As measured, HfO2 (phase not stated) has a formation enthalpy of -271 kcal/mol, or -3.92 eV/atom (298 K). revPBE predicts that cubic hafnium oxide [Fm-3m] (remark: doubtful: it includes the strain energy of another functional's geometry) has a formation energy of -3.21 eV/atom. GGA-PBE gives SnGe2Se3 [P-3m1] a formation energy of -0.28 eV/atom. r²SCAN gives hexagonal LaMg2Te3F [P-6m2] (remark: doubtful: it includes the strain energy of another functional's geometry) a formation energy of -1.88 eV/atom. GGA-PBEsol predicts that orthorhombic NbTaY2O8 [Immm] has a formation energy of -3.18 eV/atom. r²SCAN predicts that cubic Ca3GeS [Pm-3m] (remark: doubtful: it includes the strain energy of another functional's geometry) has a formation energy of -1.08 eV/atom. PW91 predicts that tetragonal SnTi2PbO6 [P4/mmm] (remark: doubtful: it includes the strain energy of another functional's geometry) has a formation energy of -2.25 eV/atom. r²SCAN predicts that Ca2H3PO6 [P-62m] has a formation energy of -2.11 eV/atom. MACE-MPA-0 (machine-learned potential) predicts that TlCuO [Pmmm] has a formation energy of -0.53 eV/atom. PET-MAD-S 1.6 (machine-learned potential) gives monoclinic YGaN2 [Cm] a formation energy of -1.10 eV/atom. rVV10 gives rhombohedral MoTa2HfC4 [R3m] (remark: doubtful: it includes the strain energy of another functional's geometry) a formation energy of -0.49 eV/atom. LDA predicts that cubic PbLiH3 [Pm-3m] has a formation energy of 0.06 eV/atom. optB88-vdW gives tetragonal ordered Mg0.5Zn0.5O [I4_1/amd] a formation energy of -2.49 eV/atom. GGA-PBEsol gives tetragonal In6ZrBa [P4/mmm] a formation energy of -0.26 eV/atom. PBE+U predicts that orthorhombic InFeNa2F7 [Imma] has a formation energy of -2.85 eV/atom. PET-OMat-S (machine-learned potential) predicts that trigonal ordered Sn0.1875Ge0.5625Si0.25 [P3m1] has a formation energy of 0.08 eV/atom. SevenNet-0 (machine-learned potential) predicts that PbGe3O8 [Immm] has a formation energy of -1.37 eV/atom. SevenNet-0 (machine-learned potential) gives monoclinic ZrSrC4 [C2/m] a formation energy of -0.05 eV/atom. Experimentally, MnTe (NiAs type, P63/mmc) has a formation enthalpy of -111.3 kJ/mol. GGA-PBEsol predicts that MnTe [P63/mmc] (remark: not the ground state) has a formation energy of 0.03 eV/atom. GGA-PBE predicts that orthorhombic Co6Y3Sb5 [Pmmn] has a formation energy of -0.47 eV/atom. In experiments on Sn2Y (Cmcm), the formation enthalpy is -195 kJ/mol (give or take 0.043, at room temperature, by calorimetry). SevenNet-0 (machine-learned potential) predicts that orthorhombic Sn2Y [Cmce] has a formation energy of -0.55 eV/atom. LAK gives tetragonal Nb5Te4 [I4/m] (remark: doubtful: it includes the strain energy of another functional's geometry) a formation energy of -0.36 eV/atom. rVV10 predicts that trigonal SnWSe4 [P3m1] has a formation energy of -0.16 eV/atom. GGA-PBEsol gives monoclinic NbV2TiS8 [Pm] a formation energy of -0.90 eV/atom. vdW-DF predicts that rhombohedral HfSiC2 [R3m] (remark: doubtful: it includes the strain energy of another functional's geometry) has a formation energy of -0.14 eV/atom.